RuIr (P4/mmm, tetragonal) was studied in DFT-PBE, where its density of states N(E) averaged over approximately EF ± 0.2 eV equals 0.934 states/eV per atom and its Fermi velocity averaged over the Fermi surface equals 6.691 10⁵ m/s.
PbFCl-type lanthanum oxyiodide was studied in LAK, where its average volume per atom equals 28 Å^3/atom. Experiment gives it a volume of 26.12 Å³/atom (diffraction).
RhCu3 (Cmme, orthorhombic) was studied in BLYP, where its density of states N(E) averaged over approximately EF ± 0.2 eV equals 0.765 states/eV per atom.
A nanosheet of MoSeTe was studied in PBE+SOC, where its calculated direct band gap equals 1.285 eV.